DFT results

We ran HSE06 on RuTiAl [I4mm, no. 107] (+4.5% shear deformation between [110] and [001]) and found that its DOS near EF (about ±0.2 eV) is 0.170 states/eV per atom, its spin polarization P close to the Fermi level is 94.04 % and its largest on-site spin moment is 0.682 Bohr magnetons. We ran r2SCAN on Ge3C [R-3m, no. 166] (constrained to the Si3C lattice) and found that its DOS near EF (about ±0.2 eV) is 0.148 states/eV per atom. We ran WC on VCo [Pm-3m, no. 221] and found that its DOS near EF (about ±0.2 eV) is 1.043 states/eV per atom, its average Fermi velocity is 2.585 10⁵ m/s, its spin polarization P close to the Fermi level is 71.46 % and its largest on-site spin moment is 1.232 Bohr magnetons. We ran r2SCAN on cadmium(II) selenide [Fm-3m, no. 225] ((001) in-plane biaxial strain of +2%, no out-of-plane cell relaxation) and found that its DOS near EF (about ±0.2 eV) is 0.181 states/eV per atom, its average Fermi velocity is 3.016 10⁵ m/s, its elastic strain energy is 7.778 meV/atom and its mean biaxial stress (tension positive) is 2.880 GPa. When In2GeO [R-3m, no. 166] is calculated with r2SCAN (remark: doubtful), the DOS near EF (about ±0.2 eV) is 0.254 states/eV per atom. We ran r2SCAN+D3(BJ) on CuAg [Pmmn, no. 59] and found that its DOS near EF (about ±0.2 eV) is 0.303 states/eV per atom and its average Fermi velocity is 10.82 10⁵ m/s. When dipalladium silicide [R-3m, no. 166] is calculated with r2SCAN, the DOS near EF (about ±0.2 eV) is 0.228 states/eV per atom, the free-carrier plasma energy averaged over all directions is 6.183 eV, the ħω_p,ab is 6.421 eV, the Drude plasma energy ħω_p along the c axis is 5.677 eV, the ⟨ρλ⟩ (orientational average) is 13.08 10⁻¹⁶ Ω m² and the basal-plane resistivity scaling figure of merit (ρ0λ) is 12.61 10⁻¹⁶ Ω m². Experiment gives Pd2Si (P-62m) a plasma energy of 2.8 eV (Drude fit to optical constants). When HfNb3CN3 [P3m1, no. 156] (constrained to the HfZr3CN3 lattice) is calculated with PBEsol, the DOS near EF (about ±0.2 eV) is 0.377 states/eV per atom. We ran LDA on Sr2Cr2OSe2F2 [I4/mmm, no. 139] (pressurized to 12 GPa) and found that its DOS near EF (about ±0.2 eV) is 0.551 states/eV per atom, its spin polarization P close to the Fermi level is 33.79 % and its largest on-site spin moment is 2.288 Bohr magnetons. When B2 MnPd [Pm-3m] (-1.2% biaxial strain in the (001) plane) is calculated with PBEsol (remark: not the ground state), the DOS near EF (about ±0.2 eV) is 0.560 states/eV per atom, the spin polarization P close to the Fermi level is -53.70 %, the largest on-site spin moment is 3.962 Bohr magnetons and the mean biaxial stress (tension positive) is 0.646 GPa. When unstrained MnPd (P4/mmm) is measured, the ordered moment is 4.4 μB (for Mn, neutron diffraction). When V2Re [P-3m1, no. 164] is calculated with HSE06, the DOS near EF (about ±0.2 eV) is 0.513 states/eV per atom and the average Fermi velocity is 5.489 10⁵ m/s. We ran r2SCAN on CrB-type tantalum monoboride (+3% shear deformation between [100] and [010]) and found that its DOS near EF (about ±0.2 eV) is 0.199 states/eV per atom, its average Fermi velocity is 6.796 10⁵ m/s, its elastic strain energy is 7.799 meV/atom and its shear stress component is 7.476 GPa. When YCuZnAl2 [I4mm, no. 107] is calculated with PBEsol, the DOS near EF (about ±0.2 eV) is 0.397 states/eV per atom, the Voigt–Reuss–Hill shear modulus is 52.86 GPa, the Young's modulus E in the Hill approximation is 134.0 GPa, the elastic tensor component C11 is 165.7 GPa, the elastic tensor component C12 is 43.01 GPa and the elastic tensor component C13 is 76.61 GPa. When NbW2S4Te2 [Cm, no. 8] is calculated with r2SCAN+rVV10, the DOS near EF (about ±0.2 eV) is 0.353 states/eV per atom. We ran PBEsol on MnGaAl2 [I4/mmm] and found that its DOS near EF (about ±0.2 eV) is 0.363 states/eV per atom, its average Fermi velocity is 3.943 10⁵ m/s, its spin polarization P close to the Fermi level is 33.07 %, its Voigt–Reuss–Hill shear modulus is 73.10 GPa, its Young's modulus E in the Hill approximation is 181.9 GPa and its elastic tensor component C11 is 201.5 GPa. When SrMgZnGa2 [I-4m2] (+1.5% biaxial strain in the (110) plane, other dimensions held) is calculated with rev-vdW-DF2, the DOS near EF (about ±0.2 eV) is 0.445 states/eV per atom, the elastic strain energy is 3.280 meV/atom and the mean biaxial stress (tension positive) is 1.574 GPa.